compound  space group  system  theory  remark  result  expt.
Mg5S4Te  I-4m2  -2% biaxial strain in the (001) plane  LDA  -  theoretical minimum direct band gap 1.630 eV  -
Hf2 N1 Pd1  R3m  -  OFR2  -  mean density of states in a window of roughly ±0.2 eV centred on EF 0.609 states/eV per atom; average electron speed at the Fermi level 2.986 10⁵ m/s  -
Ag1 Au3 Zn2  P4/mmm  -  r²SCAN+rVV10  -  enthalpy of formation -0.18 eV atom⁻¹  -
Fe1 Pt2  Immm  -  PBEsol+DMFT  -  largest lasting magnetic moment of any d shell in the paramagnetic regime 2.695 μB; instantaneous d-shell moment (maximum over sites) 2.897 μB  -
Al6As5N  P31m  -  r²SCAN  -  average electron effective mass 0.16 m_0  -
Cu2 Ge1 Te4 Zn1  I-42m  uniaxial strain ε = +1.5% along [100]  PBEsol  -  E_strain 0.846 meV/atom; uniaxial tensile stress (negative in compression) 0.688 GPa  -
B1 Mg3 N3  P4/mmm  (001) biaxial strain, ε∥ = +1.6%, ε⊥ = 0  MN12-SX  -  theoretical minimum direct band gap 1.456 eV  -
BaZnAsF  P4/nmm  -  PBEsol  -  theoretical minimum direct band gap 0.212 eV  -
Co1 Nb1 Rh1 Zn1  I-4m2  at 20 GPa  PBEsol  -  mean density of states in a window of roughly ±0.2 eV centred on EF 0.410 states/eV per atom; average electron speed at the Fermi level 4.942 10⁵ m/s  -
Ag1 Cu2 Pd3  P-3m1  -  PET-OMat-S (machine-learned potential)  without LO-TO splitting  highest-frequency Γ mode without LO–TO splitting 233 cm^-1  -
S2 Se4 Si1 Sn2  P3m1  -  PET-OMAD-S+D3(BJ) (machine-learned potential)  -  Hill-averaged shear modulus GH 23.97 GPa; isotropic Young's modulus in the Voigt–Reuss–Hill (VRH) scheme 61.19 GPa; elastic constant C11 119.6 GPa; elastic constant C12 42.56 GPa; elastic constant C13 25.33 GPa; elastic constant C33 43.49 GPa  -
Ga1 In3 N7 Sc3  R3m  -0.5% isotropic strain within the (0001) plane  r²SCAN  -  frequency of the lowest Γ-point optical mode (negative values denote imaginary frequencies) 67.07 cm^-1; mean clamped-ion dielectric constant 8.716; directionally averaged long-wavelength refractive index 2.952  -
Ag1 As4 Li3 Sr4  I-42m  -  HSE06  -  enthalpy of formation -1.07 eV atom⁻¹  -
Ba1 Ge4 La1 Ni2 Ru2  C222  -  r²SCAN  without LO-TO splitting  highest-frequency Γ mode without LO–TO splitting 283 cm^-1  -
Ta2Co3Ru3  Fmmm  -  PBEsol  -  mean atomic volume 13.0 Å^3/atom  -
Cl1 H1 Pb1 Se1  C2/m  (001) biaxial strain, ε∥ = +3%, ε⊥ = 0  HSE06  -  theoretical minimum direct band gap 2.533 eV  -
As1 Au1 Rb2  Cmcm  constrained to the Cs2AuAs lattice  r²SCAN+rVV10  -  theoretical band gap Eg 1.21 eV  -
As1 Ba2 Sb1 Zn1  P2_1/m  -  PBEsol  -  enthalpy of formation -0.88 eV atom⁻¹  -
Al1 Cu2 Mo1  P6_3/mmc  -  SevenNet-0 (machine-learned potential)  -  frequency of the lowest Γ-point optical mode (negative values denote imaginary frequencies) -85.04 cm^-1  -
Ga2 In5 N7  R3m  -  PBEsol  without LO-TO splitting  highest-frequency Γ mode without LO–TO splitting 664 cm^-1  -
6H-SiC  P63mc  +1% biaxial strain in the (11-20) plane  r²SCAN  without LO-TO splitting  highest-frequency Γ mode without LO–TO splitting 933 cm^-1  unstrained SiC (3-layer polytype, F-43m): highest zone-centre phonon 795 cm⁻¹ (Raman)
vulcanite CuTe  -  +3% isotropic strain within the (001) plane  r²SCAN+D3(BJ)  -  theoretical band gap Eg 0.00 eV  -
Cs2NaAsBr2Cl4  I4/mmm  -  HSE06  -  enthalpy of formation -1.47 eV atom⁻¹  -
FeCo2Ga  Fm-3m  +0.75% uniaxial strain along [111]  HSE06  -  mean atomic volume 12.3 Å^3/atom  unstrained FeCo2Ga (Fm-3m): volume 11.80 Å³/atom (diffraction)